SiCO4 (P2, No. 3), +3% biaxial strain parallel to (001) by DFT-PBEsol => mean atomic volume 10.0 Å³ per atom
TiNbPb2O6 (P4/mmm, No. 123) by SevenNet-0 (machine-learned potential) (remark: without LO-TO splitting) => highest-frequency Γ mode without LO–TO splitting 463 cm⁻¹
SnHfCa2O6 (Amm2, No. 38) by DFT-PBE => enthalpy of formation -2.69 eV per atom
MoW3O12 (P4/mmm, No. 123) by DFT-PBEsol => bulk elastic modulus 241 GPa
Ga3Ti2Hf3 (P63/mcm, No. 193), +2.4% biaxial strain parallel to (0001) by DFT-r2SCAN => unit-cell edge length a 8.010 Å, lattice parameter c 5.378 Å, mass density 9.340 g/cm³, ⟨dNN⟩ 2.757 Å, smallest first-neighbour distance of titanium 2.689 Å, longest center-to-vertex distance in the Ti coordination polyhedron 2.798 Å
TiZrBa2O6 (P4mm, No. 99) by DFT-r2SCAN (remark: doubtful: it includes the strain energy of another functional's geometry) => energy relative to the P4/mmm phase -11.69 meV per atom
NbTi3Si2C2 (Pmmm, No. 47), pressure: 16 GPa by DFT-PBE => mean atomic volume 12.1 Å³ per atom
Ti2MnIr (P4/mmm) by DFT (LDA) => computed band-gap energy 0.00 eV
Mg2Zn3O5 (R3m), -3% uniaxial strain along [0001] by PBEsol+D3 => conduction-band effective mass 0.22 mₑ
gallium monoarsenide (GaAs), -2% biaxial strain parallel to (001) by DFT (LDA) => mean atomic volume 21.6 Å³ per atom [experiment: unstrained GaAs (F-43m): volume 22.59 Å³/atom (diffraction)]
2H β-gallium monoselenide by DFT (LDA) => enthalpy of formation -0.57 eV per atom [experiment: GaSe (phase not stated): formation enthalpy -146.4 kJ/mol (298 K)]
AlB4N4P (R3m, No. 160), +1.5% biaxial strain parallel to (0001) by DFT-PBE => mean atomic volume 8.2 Å³ per atom
V2AlC MAX phase (P63/mmc), +1% uniaxial strain along [0001] by DFT-PBEsol => mean atomic volume 11.8 Å³ per atom
AlGa5P3As3 (Pmm2, No. 25), uniaxially strained by +2% along [001] by GFN1-xTB (tight binding) => mean atomic volume 23.0 Å³ per atom
scandium orthoaluminate (ScAlO3) (C2/m, No. 12) by DFT-PBEsol => mean atomic volume 11.2 Å³ per atom [experiment: ScAlO3 (Pnma): volume 9.30 Å³/atom (293 K, diffraction)]
CaF2-type cobalt disilicide by DFT (LDA) => mean atomic volume 12.3 Å³ per atom [experiment: volume 12.87 Å³/atom (diffraction)]
TaVSi2 (Pmm2, No. 25) by SCAN => DOS within ~0.2 eV of EF 0.491 states/eV per atom, mean Fermi velocity ⟨vF⟩ 4.568 10⁵ m/s
MoWTe4 (P-6m2, No. 187), pressure: 6 GPa by r²SCAN+rVV10 (remark: without LO-TO splitting) => highest-frequency Γ mode without LO–TO splitting 302 cm⁻¹
AlGaNP (Pmm2, No. 25) by SevenNet-0 (machine-learned potential) => enthalpy of formation -0.45 eV per atom
ZrTi3Si4 (Pmmm), +2% uniaxial strain along [100], other dimensions held by SevenNet-l3i5 (machine-learned potential) => strain-induced change in total energy 2.403 meV per atom, stress along the uniaxial loading direction (positive for tension) 2.397 GPa
LiInSe2 (P4/mmm) by DFT-PBE => mass density 5.264 g/cm³, ⟨dNN⟩ 2.739 Å, unit-cell edge length a 4.013 Å, lattice parameter c 5.478 Å, smallest separation between any indium atom and another atom 2.739 Å [experiment: LiInSe2 (orthorhombic, Pna21): density 4.47 g/cm³]
YMgKN2 (P-4m2, No. 115) by TPSS => mean atomic volume 22.0 Å³ per atom
CuSrP (P63/mmc, No. 194) by rev-vdW-DF2 => DOS within ~0.2 eV of EF 0.091 states/eV per atom
TiSnSe3Te (P21/m, No. 11) by revPBE => DOS within ~0.4 eV of EF 0.407 states/eV per atom